Simulation summary

According to r2SCAN+rVV10, tetragonal RbTaPdAs2 (space group I-4m2) has a V/N of 24 Å3/atom.
At the r2SCAN level, ScBe2B2C (space group I4/mmm) (no spin) shows a V/N of 9 Å3/atom.
At the optB86b-vdW level, KPd2Se3 (space group P-3m1) shows a V/N of 25 Å3/atom.
According to r2SCAN, orthorhombic Na2CaGeO4 (space group P21212) has a V/N of 14 Å3/atom.
At the r2SCAN+rVV10 level, orthorhombic Li3CuS2 (space group Ibam) shows a V/N of 16 Å3/atom.
At the r2SCAN level, orthorhombic SrErGa (space group Pnma) shows a V/N of 30 Å3/atom.
According to r2SCAN, rhombohedral Na2MgCdF6 (space group R3) has a V/N of 13 Å3/atom.
According to r2SCAN, tetragonal KAgBr2 (space group P4/mmm) has a V/N of 29 Å3/atom.
At the r2SCAN level, LiTiO(BO3) (space group Pnma) shows a V/N of 10 Å3/atom.
According to r2SCAN, orthorhombic V3Mo3P2 (space group I222) has a V/N of 14 Å3/atom.
According to r2SCAN, monoclinic PtSiSb (space group P21/c) has a V/N of 20 Å3/atom. In the lab, PtSiSb (Pbca) shows a volume of 18.99 Å³/atom (diffraction).
According to r2SCAN, trigonal Fe2N (space group P-3m1) has a V/N of 10 Å3/atom. As measured, Fe2N (P-31m) has a volume of 9.75 Å³/atom (diffraction).
At the r2SCAN level, tetragonal BaAuTl2Bi (space group I4mm) shows a V/N of 32 Å3/atom.
According to r2SCAN+rVV10, hexagonal Sr2C6P (space group P-6m2) has a V/N of 15 Å3/atom.
At the r2SCAN level, rhombohedral ScP3O9 (space group R32) shows a V/N of 13 Å3/atom. Experimentally, ScP3O9 (I-43d) has a volume of 14.24 Å³/atom (diffraction).
At the r2SCAN+rVV10 level, tetragonal NbV2O6(PO4) (space group P4/n) shows a V/N of 12 Å3/atom.
According to r2SCAN, trigonal KYGe4 (space group P-3m1) has a V/N of 25 Å3/atom.
At the r2SCAN+rVV10 level, Ag2ZnTiS4 (space group I-4) shows a V/N of 21 Å3/atom.
At the r2SCAN+rVV10 level, monoclinic RuRhSb2 (space group P21/m) shows a V/N of 18 Å3/atom.
According to PBEsol, orthorhombic Hf4Al3Pb (space group Pmm2) has a V/N of 20 Å3/atom.
At the r2SCAN level, LiH2PO4 (space group Cc) shows a V/N of 10 Å3/atom. In experiments on LiH2PO4 (Pna21), the volume is 10.29 Å³/atom (diffraction).
At the r2SCAN level, orthorhombic LiBF4 (space group C2221) shows a V/N of 13 Å3/atom. Experiment gives LiBF4 (P3121) a volume of 12.67 Å³/atom (200 K, diffraction).
At the r2SCAN+rVV10 level, hexagonal Ca3Pt2AuAs3 (space group P-6m2) shows a V/N of 21 Å3/atom.
At the PBEsol level, SrRhCuGe2 (space group I-4m2) shows a V/N of 18 Å3/atom.